DFT results

According to PBE, the (001) Al2Ba3Si2 surface (space group No. 71) has a work function of 1.78 eV.
At the PBE level, the (101) IrCr surface (space group No. 51) (no spin) shows a work function of 4.53 eV.
According to r²SCAN, YRuIn (space group Pnma) has a density of 7.99 g/cm³, an energy above competing phases of 50 meV/atom, a cohesive energy of 4.69 eV/atom and a states at Fermi level of 0.68 per eV per atom.
At the r2SCAN+rVV10 level, Pt3K2 (space group No. 164) shows a density of 6.32 g/cm³, a cohesive energy of 4.17 eV/atom and a states at Fermi level of 0.478 per eV per atom.
At the r²SCAN level, SnBaN2 (space group No. 122) shows a magnetic moment of 0.00 μB per atom.
According to r²SCAN, Tl2CaO4 (space group Fd-3m) has a density of 7.77 g/cm³, an energy above competing phases of 21 meV/atom and a cohesive energy of 3.99 eV/atom.
At the the free ion's multiplets level, CeZrSb (space group I4/mmm) shows a free f ion's effective moment at 300 K of 2.6 μB.
At the PBEsol level, PdBa2H2 (space group No. 139) shows a calculated band gap of 0.00 eV.
At the VASP (PBEsol with hybrid band edges) level, InSe:Cd ([Cd] = 10^18.2 cm⁻³, growth temperature 650 °C, anion share 1) shows a log10 of the holes per cm³ of 16.20.
At the PBE-D3(BJ) level, SiO2 of zeolite framework type ATO at a temperature of 250 K and a pressure of 6 bar shows an energy above the quartz form of 8.5 kJ/mol per T.
At the DFT code (PBEsol) level, Si: the Si(001) surface with 3 N and 2 O added, structure 3505df shows an energy from the start of -0.61 eV.
At the r2SCAN+D4 level, NbVO5 (space group Cm) shows a magnetic moment of 0.00 μB per atom.
At the r²SCAN level, Al3Rh4Ge (space group No. 229) (remark: the magnetic order is undecided) shows a magnetic moment of 0.10 μB per atom.
At the HSE06 level, antifluorite potassium oxide shows a calculated band gap of 3.15 eV.
At the PET-MAD, on a structure that it relaxed and DFT didn't level, the (010) Re4TbSi2 surface (space group No. 65) shows an adsorption energy of H by a learned potential, which relaxed the structure of -0.68 eV, an adsorption energy of N by a learned potential, which relaxed the structure of -0.08 eV and an adsorption energy of H less that of N by a learned potential, which relaxed the structure of -0.60 eV.
At the r2SCAN+rVV10 level, RhLaSi (space group No. 198) shows a volume of 21.6 Å³ per atom.
At the r²SCAN level, ZrNi4In (space group F-43m) shows a largest atomic moment of 0.08 μB, a magnetisation of 0.03 T and a size of the spin polarisation at Fermi level of 19 %.
According to r²SCAN, Re2LuC2 (space group No. 63) has a density of 14.85 g/cm³, a cohesive energy of 6.98 eV/atom and a states at Fermi level of 0.402 per eV per atom.
According to r2SCAN+rVV10, ScThSb (space group No. 139) has a volume of 27.2 Å³ per atom.
At the r2SCAN+rVV10 level, the (001) BaCsAs surface (space group No. 129) shows an ionization energy of 2.04 eV.
According to r2SCAN+rVV10, TcLi3O5 (space group No. 7) has a volume of 10.2 Å³ per atom.
At the r2SCAN+D4 level, AsTeI (space group No. 11) shows a formation energy of -0.12 eV per atom.
At the PBE level, the (110) PtLaGe surface (space group No. 109) shows a work function of 3.56 eV.
According to HSE06, LuCsS2 (space group No. 166) has a calculated least direct gap of 3.75 eV.
At the DFT code (r2SCAN) level, SnSe:Li ([Li] = 10^17.5 cm⁻³, growth temperature 450 °C, anion share 1) (remark: in holes, at the solubility limit) shows a log10 of the doping limit per cm³ of 20.06.
At the r²SCAN level, SnSi2O6 (space group No. 5) shows a density of 3.57 g/cm³, an energy above competing phases of 147 meV/atom and a cohesive energy of 5.78 eV/atom.
According to r²SCAN, Ag2SbTeO7 (space group Imma) has a largest atomic moment of 0.52 μB, a magnetisation of 0.10 T, a size of the spin polarisation at Fermi level of 75 % and a lead of parallel spins over the best other order of 28 meV per magnetic atom.
At the r2SCAN+rVV10 level, CuYTl2Cl6 (space group No. 146) shows a formation energy of -1.68 eV per atom.
At the HSE (33% exact exchange) with PBEsol spin-orbit shift level, GaSb:Be ([Be] = 10^20.4 cm⁻³, growth temperature 700 °C, anion share 0.5) shows an acceptor level of 0.0107 eV.
At the r2SCAN+rVV10 level, the (001) surface of PbVO3Cl (space group C2/m) shows a semilocal ionisation energy of 7.19 eV and a semilocal electron affinity of 5.28 eV.
According to HSE06, TiZrBa2O6 (space group No. 225) has a calculated band gap of 3.87 eV. In the lab, TiZrBa2O6 (alloy, Pm-3m) shows a band gap of 3.3 eV (diffuse reflectance).
According to VASP (PBEsol with hybrid band edges), zinc-doped GaSb with a dopant concentration of 10^20.25 cm⁻³, annealed at 450 °C after growth at 700 °C, an anion share of 0.58 and a hydrogen partial pressure of 10^−1 bar has a log10 of the holes per cm³ of 20.25, a log10 of the solubility per cm³ of 20.36 and a supersaturation of -0.0682 eV.